Computed values

CaAuZn11 [C2/m, #12] / DFT-r2SCAN / bulk modulus K: 86 GPa
MnAu4Zn5 [P4/mmm, #123] / DFT-r2SCAN / calculated VBM–CBM gap: 0.00 eV
SbSe2 [R-3m, #166] / r2SCAN+rVV10 / PDOS(EF) of antimony 5s orbitals per eV per atom of Sb: 0.39 / PDOS(EF) of antimony 5p orbitals per eV per atom of Sb: 0.052 / PDOS(EF) of selenium 4p orbitals per eV per atom of Se: 0.71
CuSeO3 [P-1] / DFT-HSE06 / highest Cu on-site moment magnitude within atom-centered spheres: 0.77 Bohr magnetons; vs experiment: CuSeO3 (P21/c): ordered moment = 0.73 μB (for Cu, the larger of two copper sites' moments, at 1.5 K, by neutron diffraction, on a powder and a single crystal)
TlWF6 [P-1, #2] / r2SCAN+U / Tl 6s orbital occupancy per atom: 2.0 / DOS-weighted average of E − E_VBM over occupied Tl 6s states: -3.11 eV / Tl 6p orbital occupancy per atom: 0.3 / DOS-weighted average of E − E_VBM over occupied Tl 6p states: -5.53 eV / W 5d orbital occupancy per atom: 2.9 / DOS-weighted average of E − E_VBM over occupied W 5d states: -5.83 eV
TiVCu [P4/nmm, #129] / DFT-r2SCAN / unscreened Drude plasma frequency ħω_p: 3.00 eV / lowest bulk plasmon energy: 16.11 eV / solar absorptance of an opaque sample: 43 % / daylight transmittance of a 10 nm film: 16 % / mean imaginary part of the interband dielectric function from 800 to 2500 nm: 32
BaCa2As2 [P-3m1, #164] / r2SCAN+rVV10 / energy separation between the two highest valence bands: 0.00 eV
LiTlSnBr6 [P-31c] / r2SCAN+rVV10 / in-plane electron effective mass m*ab: 1.6 mₑ / c-axis electron effective mass: 0.99 mₑ
PdC10N2H10I2 [C2/m, #12] / r2SCAN+rVV10 / bulk-to-shear modulus ratio: 2.55 / longitudinal speed of sound: 2.38 km s⁻¹ / speed of sound (transverse waves): 1.21 km s⁻¹ / average acoustic velocity: 1.35 km s⁻¹ / TD: 173 K / minimum phonon thermal conductivity: 0.49 W/mK
Rb4AuI2Cl [P2/m, #10] / r2SCAN+rVV10 shifted to the HSE06 gap / absorption threshold for vertical transitions at α = 1 μm⁻¹: 3.96 eV / calculated absorption onset relative to the band gap: 0.01 eV / absorption threshold for vertical transitions at α = 10 μm⁻¹: 4.15 eV / absorption coefficient at 589 nm from direct transitions: 0.00 per μm / limiting efficiency of a 0.5-micrometre-thick solar cell based on the direct absorption spectrum: 0.0 %
orthorhombic CuTa2O6 [Pmmm, #47] / DFT-r2SCAN / valence-band effective DOS at 300 K: 1.2e+20 cm⁻³ / energy offset ΔE to the next same-spin valence band: 0.04 eV / absolute energy difference between the majority- and minority-spin VBMs: 0.06 eV
Nb2Se9 [C2/c, #15] / r2SCAN + SOC / spin-orbit-induced spin splitting in the valence band: 0.00 meV / k-linear spin-splitting coefficient of the valence band: 0.00 eV Å / conduction-band spin splitting: 0.00 meV / CB spin-splitting coefficient α: 0.00 eV Å